DFT results

Task: estimate the HSE03 result for orthorhombic Sn4GePb3 (Pmm2).
Answer: volume 36.1 Å³/atom

Q: What does vdW-DF2 give for CaPdBr5 (C2/c) (remark: doubtful: it relaxed to a cell whose proportions differ from the given one's by over 8%)?
A: The density of states within about 0.4 eV of the Fermi level is 0.263 states/eV per atom.

Task: estimate the PBEsol result for orthorhombic GaAl4PAs4 (Imm2) (at 3 GPa).
Answer: static permittivity 11.6

Q: What does PET-OMat-S (machine-learned potential) give for Co3Ni (Pm-3m) (remark: without LO-TO splitting)?
A: The top optical phonon is 251 cm-1.

Q: What does PET-OMat-S (machine-learned potential) give for SnTaF6 (Fm-3m)?
A: The shear modulus (Hill average) is 8.74 GPa, the Young's modulus (Hill average) is 24.63 GPa, the elastic constant C11 is 89.90 GPa, the elastic constant C12 is 22.29 GPa, the elastic constant C44 is 1.79 GPa and the Poisson's ratio (Hill average) is 0.408.

Task: estimate the PET-OMat-S (machine-learned potential) result for orthorhombic Mg4ZnO5 (Immm) (-3% biaxial strain in the (010) plane).
Answer: energy relative to the unstrained cell 17.48 meV/atom and mean in-plane stress, positive in tension -10.35 GPa

Q: What does SevenNet-0 (machine-learned potential) give for monoclinic PbScO2F (P21/m) (remark: without LO-TO splitting)?
A: The top optical phonon is 522 cm-1.

Task: estimate the HSE06 result for LiHfNO (Pmmn).
Answer: calculated band gap 3.14 eV

Task: estimate the PBEsol result for MoNiCu2 (P4mm) (remark: doubtful: the average over energy may be far from the value at the Fermi level itself, and can even change the other way).
Answer: density of states within about 0.2 eV of the Fermi level 0.685 states/eV per atom

Q: What does HISS give for hexagonal ZrTa2SiC2 (P63mc)?
A: The calculated band gap is 0.00 eV.

In experiments on Al4C3 (R-3m), the volume is 11.42 Å³/atom (diffraction).
Task: estimate the r2SCAN+D3(BJ)-ATM result for rhombohedral aluminum carbide (R-3m).
Answer: volume 11.4 Å³/atom

Q: What does HSE06 give for rhombohedral K3Sc2AlSb3H3 (R3)?
A: The calculated band gap is 2.21 eV.

Task: estimate the HSE06 result for tetragonal HfV3P2 (I4mm) (-0.75% biaxial strain in the (110) plane).
Answer: calculated band gap 0.00 eV

Q: What does MACE-MPA-0 (machine-learned potential) give for rhombohedral YCuOS (R-3m)?
A: The energy of formation is -2.06 eV/atom.

Experiment gives CaTiO3 (perovskite, Pnma) an electronic permittivity of 6.3 and a refractive index of 2.3. Experiment gives CaTiO3 (perovskite, orthorhombic, Pnma) a size of the birefringence of 0.002 (single crystal, at 589 nm).
Q: What does r2SCAN give for rhombohedral calcium titanate (R3c)?
A: The lowest optical phonon at the zone centre (negative if imaginary) is 106.5 cm⁻¹, the mean electronic relative permittivity is 5.226, the long-wavelength refractive index (mean over directions) is 2.286 and the birefringence (extraordinary less ordinary index) is -0.088.

Q: What does r2SCAN give for monoclinic RbLiCdO2 (C2/m) (+3% biaxial strain in the (001) plane)?
A: The lowest optical phonon at the zone centre (negative if imaginary) is 52.02 cm⁻¹, the mean electronic relative permittivity is 3.565 and the long-wavelength refractive index (mean over directions) is 1.888.